Simulation summary

crystal  space group  case  expt.  theory  remark  result
copper germanium sulfide  Imm2  at 2.5 GPa  -  PET-OMAD-S (machine-learned potential)  -  V/N 17.4 Å³ per atom
GeC2As4  Pn-3m  -  -  vdW-DF2  doubtful: it includes the strain energy of another functional's geometry  formation energy from the elements 1.39 eV atom⁻¹
NaIF  I4/mmm  -  -  r²SCAN-L  -  hole effective mass mh* harmonically averaged over directions 0.853 mₑ
gadolinium cobalt lead silicide (GdCoPbSi2)  Aem2  -  -  PET-OMat-S (machine-learned potential)  -  VRH shear modulus G 33.24 GPa; Hill-averaged Young's modulus 87.85 GPa; maximum phonon frequency at Γ (simulation cell) 384.9 1/cm; total-energy difference E − E(ordered I4mm) -54.40 meV per atom; Poisson's ratio from the Hill-averaged bulk and shear moduli 0.322; aggregate compressional wave velocity VP 3.929 km s⁻¹
NiAgIr6  P4/mmm  on the lattice of PtAgIr6  -  optB88-vdW  -  DOS within ~0.2 eV of EF 1.619 states/eV per atom; spin polarization near the Fermi level -17.31 %; maximum local spin moment 0.773 μB
Zr3Si4C7  R3m  -  -  HSE06 hybrid DFT  doubtful: it includes the strain energy of another functional's geometry  formation energy from the elements -0.07 eV atom⁻¹
SnCd4Se4Te  R3m  -  -  rev-vdW-DF2  -  formation energy from the elements -0.45 eV atom⁻¹
Ag4TiGeS6  Cm  at 8 GPa  -  SOGGA  -  V/N 16.9 Å³ per atom
MnRu5 intermetallic  Amm2  -  -  PET-OMat-S (machine-learned potential)  -  VRH shear modulus G 161.2 GPa; Hill-averaged Young's modulus 401.4 GPa; Poisson's ratio from the Hill-averaged bulk and shear moduli 0.245; aggregate compressional wave velocity VP 6.409 km s⁻¹; S-wave velocity of the polycrystalline material 3.726 km s⁻¹; θD from elastic constants 518.8 K
copper metasilicate  Pmma  -2.4% biaxial strain in the (001) plane  -  PBEsol+D3(BJ)  not the ground state  net spin moment 0.20 μB per atom
FeAu intermetallic  P4/mmm  -  FeAu (P4/mmm): ordered moment = 2.5 μB (film, for Fe)  DFT-LDA  -  DOS within ~0.2 eV of EF 1.047 states/eV per atom; mean carrier speed at the Fermi energy 3.142 10⁵ m/s; spin polarization near the Fermi level -69.54 %; maximum local spin moment 2.662 μB
tin(II) bromide  Pnma  -  band gap = 3.4 eV (powder, 300 K, diffuse reflectance)  GW (G₀W₀@r²SCAN)  -  calculated smallest valence-to-conduction band gap at the same k-point 3.611 eV
ReNiSn intermetallic  P-43m  at 20 GPa  -  MS0  -  DOS within ~0.4 eV of EF 0.790 states/eV per atom; spin polarization near the Fermi level 4.05 %; maximum local spin moment 0.291 μB
yttrium chromium platinum silicide (Y2CrPt3Si4)  P-4m2  -  -  r²SCAN+rVV10  -  net spin moment 0.27 μB per atom
InGaAlSb3  Cm  -  -  SevenNet-0 (machine-learned potential)  -  formation energy from the elements -0.15 eV atom⁻¹
Si4Ge3Sn  Pmm2  +4.5% biaxial strain in the (010) plane, other dimensions held  -  SevenNet-l3i5 (machine-learned potential)  without LO-TO splitting  highest optical phonon frequency at Γ 314 1/cm